crystal  space group  functional  remark  calculated bandgap energy [eV]  experimental value
Sc2V2O7  Fd-3m  DFT-HSE06  -  2.16  -
Zr2CoIr3Si4  P-4m2  DFT-HSE06  -  0.00  -
Ca2InTaO6  C2/m  DFT-HSE06  -  5.38  -
SrNdCuS3  Pnma  DFT-HSE06  4f levels left out  2.11  band gap 1.94 eV (powder, diffuse reflectance)
Zr2Ru5ZnSi2  P4/mbm  DFT-r2SCAN  -  0.00  -
pyrope garnet Mg3Al2Si3O12  -  DFT-HSE06  -  7.06  band gap 8.7 eV (pyrope, 300 K, normal-incidence specular reflectance)
KIn2TaCl8  P-1  DFT-HSE06  -  1.39  -
Dy2InGe2  P4/mbm  DFT-r2SCAN  4f levels left out  0.00  -
KSrPSe4  P2_1/m  DFT-HSE06  -  2.49  -
Mg3Sb2  Fdd2  DFT-HSE06  -  0.66  Mg3Sb2 (P-3m1): band gap 0.82 eV (0 K)
Ba2MgNbO6  Fm-3m  DFT-HSE06  -  0.00  -
CeNiGe  P6_3/mmc  DFT-HSE06  -  0.00  -
Ba2Cu2S3  C2/m  DFT-HSE06  -  1.51  -
Nb6CS2  P2_1/c  DFT-r2SCAN  -  0.00  -
Sr6BiFe(BO3)6  R-3  DFT-HSE06  -  3.27  -
Fr2RbIrF6  Fm-3m  DFT-HSE06  -  4.53  -
BaMg2OsH8  P4_2/mmc  DFT-HSE06  -  3.31  -
La2AlCrO6  C2/m  r2SCAN+U  -  3.38  -
CeGdAl2O6  Imm2  DFT-HSE06  -  3.33  -
K3Cu3Th2S7  Cmcm  DFT-HSE06  -  2.32  optical gap 2.49 eV (at an unstated temperature, by optical spectroscopy)
Li2TaNbO4  P-6m2  DFT-r2SCAN  -  1.69  -
Zr3Pd4Sb4  Pm  DFT-HSE06  -  0.00  -
Sc2TaFe  Imm2  DFT-r2SCAN  -  0.00  -
Cs6SI2Br2  C2/m  DFT-HSE06  -  2.67  -